With r²SCAN, we obtain for TiNb$_{6}$Ge (Amm2, no. 38) a DOS within ~0.2 eV of E$_{F}$ of 1.027 states/eV per atom.
With AM05, we obtain for ZrNb$_{2}$Mn (P4/mmm, no. 123) (+4.5% uniaxial strain along [110], other dimensions held) a DOS within ~0.2 eV of E$_{F}$ of 1.018 states/eV per atom and an average Fermi velocity of 3.327 10⁵ m/s.
Calculations on C$_{7}$H$_{4}$Cl$_{2}$Se (P2$_{1}$/m, no. 11) with PBEsol+D3(BJ) (remark: doubtful: it includes the strain energy of another functional's geometry) yield a formation enthalpy of 0.15 eV atom⁻¹.
With GGA-PBEsol, we obtain for Pd$_{2}$AgGe (P4/mmm, no. 123) (on the lattice of Pd2AgSn) a computed bandgap of 0.00 eV.
With PBE0, we obtain for CdZn$_{3}$O$_{4}$ (P-4m2, no. 115) a computed bandgap of 2.49 eV. In the lab, CdZn3O4 (alloy, P63mc) shows a band gap of 2.46 eV (film, near-band-edge luminescence).
Calculations on Pb$_{2}$HgSSe$_{2}$ (I4mm, no. 107) with vdW-DF-cx yield a DOS within ~0.2 eV of E$_{F}$ of 0.132 states/eV per atom.
Calculations on Cs$_{3}$MnO$_{4}$ (I-42m, no. 121) with GGA-PBEsol yield a computed bandgap of 1.22 eV.
With GGA-PBEsol, we obtain for MnSO4 (C2/c) (remark: not the ground state) a volume per atom of 13.4 Å³ per atom. As measured, MnSO4 (Cmcm) has a volume of 12.09 Å³/atom (diffraction).
Calculations on C16H22O8 (P-1) (at 2 GPa) with r2SCAN+D3(BJ) yield a lowest zone-centre optic mode frequency (negative when imaginary) of 67.21 cm^-1.
Calculations on Mo2SSe3 (P3m1) with r2SCAN+D3(BJ) yield a formation enthalpy of -0.82 eV atom⁻¹.
Calculations on Sn$_{2}$Cd$_{6}$S$_{7}$Se (P3m1, no. 156) with GLLB-SC yield a computed lowest direct bandgap of 1.974 eV.
With BEEF-vdW, we obtain for Ca2CoOsO6 (I4/m) a net magnetic moment μ of 0.45 Bohr magnetons per atom. In experiments on Ca2CoOsO6 (P21/c), the saturation moment per atom is 0.177 μB (powder, 5 K, SQUID hysteresis loop to 5 T).
Calculations on NbCr$_{3}$Al$_{2}$C$_{2}$ (P3m1, no. 156) with r²SCAN yield a DOS within ~0.2 eV of E$_{F}$ of 0.640 states/eV per atom, a G$_{Hill}$ of 136.9 GPa, a Young's modulus (Voigt–Reuss–Hill average) of 332.5 GPa, an elastic modulus C$_{11}$ of 367.0 GPa, an elastic modulus C$_{12}$ of 92.18 GPa and an elastic modulus C$_{13}$ of 118.9 GPa.
With r²SCAN, we obtain for Cr$_{3}$Te$_{4}$ (R-3, no. 148) (on the lattice of Mo3Te4) an elastic modulus C$_{33}$ of 19.82 GPa, an elastic modulus C$_{44}$ of 14.23 GPa, a Hill-averaged Poisson ratio of 0.162, a longitudinal sound velocity v$_{l}$ (polycrystalline) of 2.026 km s⁻¹, a transverse wave speed c$_{T}$ in a polycrystalline solid of 1.287 km s⁻¹ and an elastic-constant Debye temperature T$_{D}$ of 141.5 K.
Calculations on Li6TaBiO8 (Fmm2) (-3% uniaxial strain along [010], other dimensions held) with r²SCAN (remark: doubtful) yield a hole eff. mass (directional harmonic avg.) of 2.586 m_0.
With MACE-MPA-0 (machine-learned potential), we obtain for SnPtNi$_{6}$ (P4/mmm, no. 123) a G$_{Hill}$ of 83.61 GPa, a Young's modulus (Voigt–Reuss–Hill average) of 218.4 GPa, an elastic modulus C$_{11}$ of 266.2 GPa, an elastic modulus C$_{12}$ of 146.8 GPa, an elastic modulus C$_{13}$ of 152.0 GPa and an elastic modulus C$_{33}$ of 256.3 GPa.
Calculations on Sc$_{5}$Co$_{4}$Sn (P4/mmm, no. 123) with r²SCAN (remark: doubtful: it relaxed to a cell whose proportions differ from the given one's by over 8%) yield a bulk elastic modulus of 93 GPa.
Calculations on FeN$_{3}$O$_{3}$Br (P6$_{3}$mc, no. 186) (at 3 GPa) with LDA (remark: doubtful) yield an effective mass of electrons of 3.72 m_0.
Calculations on TaSbRh$_{6}$ (P4/mmm, no. 123) with r2SCAN+D3(BJ)-ATM+SOC yield a DOS within ~0.2 eV of E$_{F}$ of 0.566 states/eV per atom.
Calculations on K$_{3}$SeO$_{4}$F (P-43m, no. 215) with HSEsol yield a computed bandgap of 6.12 eV.
Calculations on TaS2 (P42/mnm) with r²SCAN yield a DOS within ~0.2 eV of E$_{F}$ of 0.447 states/eV per atom.
With SOGGA, we obtain for MoIrNi (P21/m) (-0.5% biaxial strain in the (001) plane) a DOS within ~0.2 eV of E$_{F}$ of 0.762 states/eV per atom.
With PET-MAD-S 1.6+D3(BJ) (machine-learned potential), we obtain for C$_{7}$H$_{4}$Br$_{2}$O (P2$_{1}$/m, no. 11) (+3% biaxial strain in the (010) plane) a strain energy of 1.685 meV atom⁻¹ and a mean in-plane stress σ$_{∥}$ (positive = tensile) of 0.628 GPa.
Calculations on Cu$_{2}$Al$_{2}$GeO$_{6}$ (C2/m, no. 12) with GGA-PBEsol yield a mass per unit volume of 4.808 g/cm3, an average nearest-neighbour interatomic distance of 1.854 Å, an a of 4.946 Å, a lattice constant b of 8.614 Å, a cell length c of 5.875 Å and a cell angle beta (conventional cell) of 105.2 degrees.